DFT results

According to DFT-r2SCAN, V4W5Cr (P4/mmm) has an average volume per atom of 14.2 Å³/atom.

According to DFT-HSE06, Ba3Al2As4 (barium aluminum arsenide) (C2/c) has a theoretical smallest direct band-gap energy Eg,dir of 1.62 eV and a theoretical electronic band gap Eg with SOC included of 1.59 eV.

According to DFT-r2SCAN, Nb3Au (P4/mmm) has an absorption cross section per particle volume (C_abs/V) for a small sphere immersed in water, 400 to 700 nm of 12 μm²/μm³ and an absorption cross section per particle volume (C_abs/V) for a small sphere immersed in water, 700 to 1350 nm of 3.7 μm²/μm³.

At the DFT-HSE06 level, FePCl8 (Pbcm) shows a theoretical Eg of 3.76 eV.

At the r2SCAN+rVV10 level, RbKSnS3 (P-1) shows a K quadrupolar coupling constant CQ (absolute value) of 1.26 MHz, a highest-frequency K NQR line of 0.639 MHz, a zz component of the Sn electric-field-gradient tensor in its principal axis system of -14.0 ×10²¹ V/m² and an asymmetry parameter of the electric field gradient at Sn of 1.

According to r2SCAN shifted to the HSE06 gap, EuEr2S4 (europium erbium sulfide) (Pnma) has a long-wavelength index of refraction of 2.44, an optical permittivity ε_opt of 5.95, a 589 nm refractive index of 2.42, a long-wavelength Δn of 0.178, a birefringence at a wavelength of 589 nm of 0.305 and a direct absorption edge (α = 1 μm⁻¹) of 1.65 eV.

At the DFT-r2SCAN level, La2Au4ZnGe3 (lanthanum gold zinc germanide) (P-4m2) shows an imaginary dielectric function ε2 (interband only) at 0.5 eV of 86, an imaginary dielectric function ε2 (interband only) at 0.75 eV of 34, an imaginary dielectric function ε2 (interband only) at 1 eV of 23, an imaginary dielectric function ε2 (interband only) at 1.25 eV of 17, an imaginary dielectric function ε2 (interband only) at 1.5 eV of 16 and an imaginary dielectric function ε2 (interband only) at 2 eV of 19.

According to r2SCAN+U, Cs2CdNiF6 (cesium cadmium nickel fluoride) (Fm-3m) has a theoretical smallest direct band-gap energy Eg,dir of 4.46 eV.

According to DFT-r2SCAN, Cr2ZrCP (Cmcm) has an elastic stiffness constant C11 of 303 GPa, an elastic stiffness constant C12 of 139 GPa, an elastic stiffness constant C13 of 135 GPa, an elastic stiffness constant C22 of 295 GPa, an elastic stiffness constant C23 of 100 GPa and an elastic stiffness constant C33 of 359 GPa.

At the r2SCAN shifted to the HSE06 gap+SOC level, Bi2K2SeS3 (P1) shows a long-wavelength index of refraction of 2.66, an optical permittivity ε_opt of 7.05, a 589 nm refractive index of 3.25, a long-wavelength Δn of 0.513, a birefringence at a wavelength of 589 nm of 0.953 and a direct absorption edge (α = 1 μm⁻¹) of 1.72 eV.

According to r2SCAN+rVV10, TlGa3I8 (thallium gallium iodide) (C2/m) has a mean Tl Bader volume of 35.9 Å3, a mean Ga Bader volume of 18.8 Å3 and a mean I Bader volume of 49.6 Å3.

According to r2SCAN+rVV10, RbCaAcCl6 (rubidium calcium actinium chloride) (P-31c) has a dNN(Ca–Cl) of 2.73 Å, a dNN(Ac–Cl) of 2.89 Å and a dNN(Rb–Cl) of 3.25 Å.

According to DFT-r2SCAN, HfZr6Nb (Amm2) has a number of 5d electrons per hafnium atom in filled states of 2.9, a normalized first moment of the occupied Hf 5d projected density of states about EF of -1.44 eV, a number of 4d electrons per zirconium atom in filled states of 3.1, a normalized first moment of the occupied Zr 4d projected density of states about EF of -1.48 eV, a number of 4d electrons per niobium atom in filled states of 4.4 and a normalized first moment of the occupied Nb 4d projected density of states about EF of -1.41 eV.

According to DFT-r2SCAN, Na2Pb3ZrS6 (sodium lead zirconium sulfide) (C2/m) has a mean Na Bader volume of 9.4 Å3, a mean Pb Bader volume of 24.6 Å3, a mean Zr Bader volume of 13.0 Å3 and a mean S Bader volume of 30.4 Å3.

At the DFT-r2SCAN level, La2RhCu3Sn4 intermetallic (P-4m2) shows a mean La Bader volume of 23.3 Å3, a mean Rh Bader volume of 22.1 Å3, a mean Cu Bader volume of 17.0 Å3 and a mean Sn Bader volume of 24.2 Å3.

At the DFT-r2SCAN level, TiV5C3 (titanium vanadium carbide) (C2/m) shows an intensity reflection coefficient at 450 nm of 52 %, an intensity reflection coefficient at 550 nm of 54 %, an intensity reflection coefficient at 633 nm of 54 % and an intensity reflection coefficient at 650 nm of 53 %.

According to DFT-r2SCAN, LiBa4Bi3O12 (Im-3m) has an E(VB) − E(VB−1) of 0.00 eV.

At the DFT-HSE06 level, cubic ytterbium pyrogermanate shows a theoretical smallest direct band-gap energy Eg,dir of 4.72 eV.

At the r2SCAN+rVV10 level, AgRh2F12 (silver rhodium fluoride) (P-1) shows a shear modulus of elasticity of 10.8 GPa, a modulus of elasticity in tension of 28.2 GPa, a negative ratio of transverse to axial strain of 0.31, a volumetric mass density of 4.58 g/cm³, an inverse volume compressibility of 23.7 GPa and a Ranganathan–Ostoja-Starzewski anisotropy index of 1.1.

At the DFT-r2SCAN level, CaIn4Ga2 intermetallic (Cmmm) shows an absorption cross section per particle volume (C_abs/V) for a small sphere immersed in water, 400 to 700 nm of 8.7 μm²/μm³ and an absorption cross section per particle volume (C_abs/V) for a small sphere immersed in water, 700 to 1350 nm of 2.6 μm²/μm³.

According to r2SCAN+U+rVV10, Tl2HgVCl6 (thallium mercury vanadium chloride) (I4/m) has a hole effective mass in the ab plane of 5.1 mₑ and a hole mass parallel to the c-axis of 7.6 mₑ.

According to DFT-r2SCAN, SrPd4O8 (strontium palladium oxide) (R-3m) has a magnetic moment per atom of 0.00 μ_B/atom.

According to r2SCAN+U, BiNiO5As (P-1) has an E(VB) − E(VB−1) in the spin channel of the valence-band maximum of 0.05 eV.

According to DFT-r2SCAN, Ga2AlN3 (gallium aluminum nitride) (Imm2) has a Pugh's ductility index (B/G) of 1.70, a longitudinal sound velocity vL of 8.30 km/s, a transverse sound velocity of 4.77 km/s, a Debye-averaged speed of sound of 5.29 km/s, a Debye temperature of 708 K and a minimum lattice thermal conductivity of 2.0 W/(m K).

According to r2SCAN shifted to the HSE06 gap, KRuO4 (I41/a) has a theoretical onset–gap separation (E_onset − E_gap) of 0.17 eV, a direct absorption edge (α = 10 μm⁻¹) of 1.77 eV, an α_direct at λ = 589 nm of 2.5 per μm and an ideal PCE at 0.5 μm absorber thickness (direct transitions only) of 9.7 %.

According to DFT-r2SCAN, KAu3In4 intermetallic (P4/mmm) has a density of electronic states at εF of 0.39 per eV per atom.

At the r2SCAN shifted to the HSE06 gap level, BaSnO3 (R-3) shows a refractive index at 589 nm (E ⊥ c) of 1.93 and an index of refraction along c at a wavelength of 589 nm of 1.91. When BaSnO3 (Pm-3m) is measured, the refractive index is 2.35 (single crystal, at 355 nm, melt-grown, ellipsometry) and the refractive index is 2.07.

At the r2SCAN+rVV10 level, C5H3Br2Cl2HgN (P21/c) shows an average volume per atom of 17.0 Å³/atom. In the lab, it shows a volume of 17.93 Å³/atom (293 K, diffraction).

According to DFT-r2SCAN, ScCo4Ga8 (I4/mmm) has a number of 4p electrons per gallium atom in filled states of 2.3 and a normalized first moment of the occupied Ga 4p projected density of states about EF of -4.37 eV.

According to r2SCAN+rVV10, NiZrTe2 (nickel zirconium telluride) (Cmce) has a mean imaginary part of the interband dielectric function from 800 to 2500 nm of 14.

At the r2SCAN+rVV10 level, Ba3NbP3O (Pnma) shows an E(VB) − E(VB−1) of 0.00 eV.

At the DFT-r2SCAN level, CeW2Si2C (P4/mmm) shows an absorption cross section per particle volume (C_abs/V) for a small sphere immersed in water, 400 to 700 nm of 12 μm²/μm³ and an absorption cross section per particle volume (C_abs/V) for a small sphere immersed in water, 700 to 1350 nm of 5.3 μm²/μm³.